Simulation summary

r2SCAN-D4/SMD//B3LYP-D4 run on oxidation of the Ge-Si bond in the SiGe cluster model GeH(SiH3)(OH)-SiH3 by aqueous peracetic acid, microsolvated by 3 additional H2O, c(etchant) = 1 mol/L, oxidation in multiple steps (remark: this method missed its lab check; the change with temperature is unreliable; ωB97M-V's barriers for Ge and SiGe are far above those from measured etch rates) finished: log10 of the pseudo-first-order Eyring rate constant per bond in s⁻¹ at 80 °C and 1 mol/L etchant = 1.2
HSE06-D3(BJ)//r2SCAN+rVV10 run on a-Al2O3 with an OH site density of 7.2 sites/nm², MoF6 adsorbed on a full inhibitor layer of bis(dimethylamino)dimethylsilane (bound by SiMe2(NMe2)2 + H* → SiC4H12N* + C2H7N; 1.8 per nm²), less one molecule per cell,, simulation cell cross-section 1.11 nm² (remark: not checked against measurements; includes a rearrangement of the surface; one patch of a glass that a learned potential made; the slab has a lower form) finished: adsorption energy of the intact molecule, negative when bound = -1.08 eV
LAK on r2SCAN geometries run on beryllium-doped InP (F-43m) with a dopant concentration of 6.1×10²⁰ atoms/cm³ (3.12% of the indium replaced), neutral dopant repeated periodically, cell clamped at the dopant-free r2SCAN+rVV10 lattice, SO coupling ignored (remark: the same calculation in HSE06 missed its lab check) finished: increase in the optical gap ΔEg,opt = 0.304 eV, optical effective mass of holes m*_opt = 0.566 m_e, ωp (unscreened) = 1.22 eV
r2SCAN ΔSCF on r2SCAN+rVV10 geometries run on CoSi2(111) (bare, Si-Co-Si termination), O atom (bonded to H and C; donating an H bond to O) of intact adsorbed acetylacetone (enol), adsorption density 0.91 nm⁻² (remark: not checked against measurements) finished: core-level O 1s binding-energy shift (relative to O bonded to H and C in gaseous Hacac, after adding the adsorbate-free surface's work function) = -0.49 eV, initial-state part of the O 1s shift (relative to O bonded to H and C in gaseous Hacac, after adding the adsorbate-free surface's work function) = 2.09 eV, final-state (screening) part of the O 1s shift (relative to O bonded to H and C in gaseous Hacac, after adding the adsorbate-free surface's work function) = -2.58 eV
harmonic transition-state theory on optB88-vdW//rev-vdW-DF2 run on dissociation of adsorbed MoO2F into adsorbed MoO2 and F on Mo(111) (remark: the same calculation in rev-vdW-DF2 missed its lab check on barriers; the saddle has no imaginary mode on a rigid slab) finished: log10 of the forward rate constant in s⁻¹ at 200 °C = 10.5, log10 of the forward rate constant in s⁻¹ at 300 °C = 10.9, log10 of the forward rate constant in s⁻¹ at 400 °C = 11.3, log10 of the site-normalized backward rate constant in s⁻¹ at unit coverages, 300 °C = 11.7
ωB97M-V/SMD//B3LYP-D4 run on the aqueous cleavage of the Si-Ge bond of Si(GeH3)(OH)2-GeH3 (a cluster model of SiGe) by NH3, 3 further explicit waters, etchant at 1 mol/L, associative path (remark: this method missed its lab check; ωB97M-V's barriers for Ge and SiGe are far above those from measured etch rates) finished: ΔG‡ at 25 °C (maximum rise in G from the reactants or any prior minimum) = 74.4 kJ mol⁻¹, log10 of the pseudo-first-order Eyring rate constant per bond in s⁻¹ at 25 °C and 1 mol/L etchant = -0.2, log k2 (Eyring, per bond, k2 in M⁻¹ s⁻¹, 25 °C, infinite dilution) = -0.2
ωB97M-V//ωB97X-D3(BJ) run on gas-phase reaction HfCp2Cl2 + SiF(OH)(OSiH3)2 → Hf(OSiF(OSiH3)2)CpCl2 + CpH, second reactant: a molecular model of a silanol beside a fluoride; surface modeled: silica (remark: not checked against measurements) finished: H(TS) − H(separated reactants) at 298 K on the singlet (S = 0) surface = 39.2 kJ mol⁻¹
optB88-vdW//rev-vdW-DF2 run on surface reaction CH2C(C)CH2_ads → CH2CC_ads + CH2_ads on Al3Ta(110), Al termination (remark: not checked against measurements) finished: reaction energy with each species adsorbed separately = 0.56 eV
HSE06 run on InGaZnO4 (space group P2/m, #10), pair made of a Mg dopant on a Zn site and interstitial O, Ga and Zn ordered in rows, charge +1, spin 1/2, about Cs symmetry, nucleus: Ga with 5 O at 1.86 to 2.21 Å, 3.57 Å from the atom with the most spin, mean of 2 alike (remark: the isotropic part lacks core polarization) finished: smallest-magnitude principal value of the ⁶⁹Ga hyperfine tensor = -3.77 MHz, intermediate-magnitude principal value of the ⁶⁹Ga hyperfine tensor = -4.70 MHz, ⁶⁹Ga A-tensor eigenvalue of largest magnitude = -4.73 MHz
harmonic transition-state theory on rev-vdW-DF2 run on reaction NH3* → NH2* + H* on Ru(0001) precovered with 1.3 dmpd per nm², 1.59 nm² cell, dmpd: 2,4-dimethylpentadienyl (remark: this method missed its lab check on clean surfaces' barriers; any barrier to entering the layer is left out) finished: log10 of the reactive sticking coefficient at 300 °C, neglecting site blocking by the layer = -3.3
r²SCAN run on Si (space group Fd-3m, #227), ordered alloy with Sn on 1 of 32 Si sites, cell formula Si31Sn, SG I-43m, charge 0, tensile axis [111], other σij = 0 finished: strain energy at 15% tensile strain = 218.4 meV per atom, strain energy at 17.5% tensile strain = 281.1 meV per atom, strain energy at 20% tensile strain = 344.2 meV per atom, strain energy at 22.5% tensile strain = 396.8 meV per atom
TASK run on interstitial H near the interface of HfO2 on In-terminated InP(001), 0.1 Å into the amorphous HfO2 from interface 2, the lower cation-terminated (001) face of InP against HfO2, bonded to 1 O at charge +1, bonded to 1 O at charge -1 (remark: one site in one model; shallow levels aren't counted; includes a wider rearrangement of the stack; the H stays a proton, with its electrons on the stack's own atoms) finished: equilibrium trap charge state with the Fermi level at Ev of InP = 1 e, favored charge state under n-type-limit conditions, EF = EC of InP = -1 e
LDA run on monoclinic (P21/c) ZrO2 with Al on 12.5% of the cation sites and W on 6.25% of the cation sites, stress-free, one quasi-random Zr26Al4W2O64 cell (remark: not checked against measurements) finished: smallest of the three pseudocubic lattice parameters = 5.038 Å, bpc (apc ≤ bpc ≤ cpc) = 5.087 Å, longest pseudocubic lattice constant = 5.251 Å
RPBE on r2SCAN geometries run on Cu (space group Fm-3m, #225), Cd on Cu's site at the intrinsic stacking fault on (111) (remark: not checked against measurements) finished: segregation energy at the site closest to the fault plane (negative = bound) = -0.032 eV
HSE06-D3(BJ)//r2SCAN+rVV10 run on ZnF2(110) slab, reaction Zn(HCOO)2* → Zn vacancy + Zn(HCOO)2(g) at a top Zn atom (originally bonded to 5 F), 1.65 nm^2 surface supercell (remark: not checked against measurements; a state may be metastable) finished: energy to desorb the etch product = 3.68 eV
RPBE ΔSCF on r2SCAN+rVV10 geometries run on bare (001) surface of C54-TiSi2, C atom (bonded to 2 O and C, and to Si of the surface) of intact adsorbed EtCOOH, adsorption density 0.64 nm⁻² (remark: not checked against measurements; the thin slab distorts; the surface is metastable, as it has a lower form; a bond of the surface opens) finished: C 1s binding energy shift relative to C bonded to 2 O and C in gas-phase propionic acid, after adding the work function of the adsorbate-free surface = -3.89 eV
rev-vdW-DF2//r2SCAN+rVV10 run on a-Si3N4 with 4.3 NH2/nm² and 4.3 NH/nm², reaction N-H* + SiMe2(NMe2)2 → N-SiMe2(NMe2)* + HNMe2 (SiMe2(NMe2)2 = bis(dimethylamino)dimethylsilane), simulation cell cross-section 1.16 nm² (remark: r2SCAN+rVV10 missed its lab check on barriers; its edge-sharing tetrahedra may be unusually reactive; one patch of a glass that a learned potential made; the slab has a lower form) finished: Ea from the adsorbed state = 1.38 eV, ETS − E(separated reactants) = 0.72 eV
rev-vdW-DF2 run on CCC on Ni/Si-terminated NiSi(111) finished: total net Bader charge summed over the adsorbate atoms = -3.10 e, Δφ on adsorption at 1.16 nm² per adsorbate = 0.02 eV, highest harmonic vibrational frequency of the adsorbate = 1223 cm⁻¹
rev-vdW-DF2 run on epsilon-Cu15Si4 finished: V/N = 12 Å³ per atom; vs expt.: volume 11.99 Å³/atom (diffraction)
scalar-relativistic Hartree-Fock run on free pair of neutral scandium and cobalt atoms, lowest state identified, spin-unrestricted SCF (remark: unlike r2SCAN's) finished: 2M_S at R = 0.45 Å = 4, 2M_S at R = 1.6 Å = 2
rev-vdW-DF2//r2SCAN+rVV10 run on amorphous MoO3 with 4.1 OH/nm² (model of the native oxide on Mo), reaction O-H* + HfCp(OMe)3 → O-Hf(OMe)3* + CpH (HfCp(OMe)3 = (cyclopentadienyl)trimethoxohafnium), simulation cell cross-section 1.46 nm² (remark: not checked against measurements; one patch of a glass that a learned potential made) finished: reaction energy before product desorption, relative to the separated reactants = -1.21 eV, net reaction energy with reactants and products at infinite separation = -0.98 eV, gaseous product desorption energy = 0.22 eV
r2SCAN+rVV10 run on disordered RuO2 on Ru(0001) with an OH density of 3.8 nm⁻² (ruthenium native-oxide model), reaction O-H* + HfCl4 → O-HfCl3* + HCl, simulation cell cross-section 1.57 nm² (remark: a structure isn't fully relaxed; one patch of a glass that a learned potential made) finished: dTS(H–Cl) of the bond formed in the reaction = 1.33 Å, dTS(Hf–O) of the bond formed in the reaction = 1.96 Å, O–H separation at the saddle point for the bond that breaks = 1.75 Å, TS imaginary frequency (lower bound) = 176 cm⁻¹
ωB97M-V//ωB97X-D3(BJ) run on MoCl2(CO) + CO⁺ product channel in the gas-phase dissociation of MoCl2(CO)2⁺ (remark: not checked against measurements; a ground state's spin is unsure) finished: fragmentation energy at 0 K = 7.48 eV
a collision-limit estimate on PBE0-D3(BJ) run on gas-phase reaction Si(NMe2)3(SH) → Si(NMe2)3 + SH (remark: not checked against measurements) finished: log10 of the upper limit to the high-pressure-limit rate constant (s⁻¹) at 200 °C = -24.3, log10 of the upper limit to the high-pressure-limit rate constant (s⁻¹) at 300 °C = -16.9, log10 of the upper limit to the high-pressure-limit rate constant (s⁻¹) at 400 °C = -11.7